## Ca2Y2AgAuSe2Te4 in Amm2
SevenNet-0 (machine-learned potential) results
remark: without LO-TO splitting
highest zone-center phonon: 148 cm⁻¹

## cubic perovskite barium zirconate, under +3% shear between [110] and [001]
DFT-PBEsol results
remark: without LO-TO splitting
highest zone-center phonon: 511 cm⁻¹
expt.: unstrained BaZrO3 (cubic perovskite, Pm-3m): highest zone-centre phonon = 520 cm⁻¹ (ceramic, IR spectroscopy)

## NbW3Se7Te in P3m1
rVV10 results
remark: without LO-TO splitting
highest zone-center phonon: 297 cm⁻¹

## epsilon-tantalum nitride in No. 189, biaxially strained by +1.6% in the (0001) plane, cell otherwise fixed
DFT-PBEsol results
remark: without LO-TO splitting
highest zone-center phonon: 659 cm⁻¹

## L21 Fe2MnSi, -1.5% uniaxial strain parallel to [001]
DFT-HSE06 results
remark: doubtful; without LO-TO splitting
highest zone-center phonon: 284 cm⁻¹

## Ga2In2P3As in No. 115
DFT-r2SCAN results
remark: without LO-TO splitting
highest zone-center phonon: 354 cm⁻¹

## PdPtFe2 in No. 65
DFT-HSE06 results
remark: without LO-TO splitting
highest zone-center phonon: 231 cm⁻¹

## ZnAu in No. 221, keeping the AuCu lattice
DFT-PBEsol results
remark: without LO-TO splitting
highest zone-center phonon: 181 cm⁻¹

## Sr2SiGeO6 in No. 4
MACE-MPA-0 (machine-learned potential) results
remark: without LO-TO splitting
highest zone-center phonon: 984 cm⁻¹

## AgTaHf in No. 129
MACE-MPA-0 (machine-learned potential) results
remark: without LO-TO splitting
highest zone-center phonon: 130 cm⁻¹

## Pd5Ge2Si3 in No. 123
PET-OMAD-S (machine-learned potential) results
remark: without LO-TO splitting
highest zone-center phonon: 312 cm⁻¹

## Pt5Pb in Cmmm, on the lattice of Pt5Ga
DFT-r2SCAN results
remark: without LO-TO splitting
highest zone-center phonon: 207 cm⁻¹

## L21 GaCo2Fe
PET-OMat-S (machine-learned potential) results
remark: without LO-TO splitting
highest zone-center phonon: 252 cm⁻¹

## ZnMgSi2Sb3P in No. 1, +0.8% uniaxial strain parallel to [001]
DFT-HSE06 results
remark: without LO-TO splitting
highest zone-center phonon: 437 cm⁻¹

## SbSO in No. 139, +2% axial strain along [110] at fixed cross-section
AM05 results
remark: without LO-TO splitting
highest zone-center phonon: 500 cm⁻¹

## Y2NBi in No. 129, ε_biax = +2% in the (110) plane
DFT-PBEsol results
remark: without LO-TO splitting
highest zone-center phonon: 491 cm⁻¹

## Sb2O3 (antimony trioxide) in No. 14, ε_biax = -2.4% in the (010) plane
rVV10 results
remark: without LO-TO splitting
highest zone-center phonon: 592 cm⁻¹
expt.: unstrained Sb2O3 (Pccn): highest zone-centre phonon = 683 cm⁻¹ (by Raman scattering)

## Ga3V2Ti in No. 65
PET-OMAD-S (machine-learned potential) results
remark: without LO-TO splitting
highest zone-center phonon: 306 cm⁻¹

## NiV in No. 221
PET-OMat-S (machine-learned potential) results
remark: without LO-TO splitting
highest zone-center phonon: 179 cm⁻¹

## Zn4SeS2Te in No. 82, ε_biax = -2% in the (100) plane
DFT-PBEsol results
remark: without LO-TO splitting
highest zone-center phonon: 317 cm⁻¹

## Tl2KRbBrCl3 in No. 6
DFT-PBEsol results
remark: without LO-TO splitting
highest zone-center phonon: 146 cm⁻¹

## V2Zr4CN5 in No. 156
PET-OMAD-S (machine-learned potential) results
remark: without LO-TO splitting
highest zone-center phonon: 687 cm⁻¹

## SnBi2O5 in No. 36
DFT-PBEsol results
remark: without LO-TO splitting
highest zone-center phonon: 694 cm⁻¹

## AlTiW2 in No. 131
PET-OMAD-S (machine-learned potential) results
remark: without LO-TO splitting
highest zone-center phonon: 350 cm⁻¹

## Fe2TlNaS4 in No. 5
PET-OMat-S (machine-learned potential) results
remark: without LO-TO splitting
highest zone-center phonon: 425 cm⁻¹

## MnAl (manganese aluminum) in No. 221, ε_biax = +1.6% in the (110) plane
optPBE-vdW results
remark: without LO-TO splitting
highest zone-center phonon: 337 cm⁻¹

## Zr3TaN in Pm-3m
DFT-PBEsol results
remark: without LO-TO splitting
highest zone-center phonon: 536 cm⁻¹

## alpha-arsenic telluride, ε_biax = -1% in the (001) plane
r2SCAN+D3(BJ) results
remark: without LO-TO splitting
highest zone-center phonon: 204 cm⁻¹
expt.: unstrained As2Te3 (alpha, monoclinic, C2/m): highest zone-centre phonon = 200 cm⁻¹ (powder, 300 K, Raman spectroscopy)

## Ga2O3 (gallium oxide) in No. 60, ε_biax = +0.5% in the (010) plane
DFT-r2SCAN results
remark: without LO-TO splitting
highest zone-center phonon: 727 cm⁻¹
expt.: Ga2O3 (C2/m): highest zone-centre phonon = 767 cm⁻¹ (at room temperature, by Raman scattering, on a single crystal)

## NiCuSb2 in P-3m1, +1% biaxial strain in the (11-20) plane
DFT-HSE06 results
remark: without LO-TO splitting
highest zone-center phonon: 214 cm⁻¹

## PbZrO3 (lead zirconate) in No. 11, under 16 GPa pressure
DFT-r2SCAN results
remark: without LO-TO splitting
highest zone-center phonon: 703 cm⁻¹

## CaBi2SnO6 in R3, +1% uniaxial strain along [11-20]
DFT-PBEsol results
remark: without LO-TO splitting
highest zone-center phonon: 592 cm⁻¹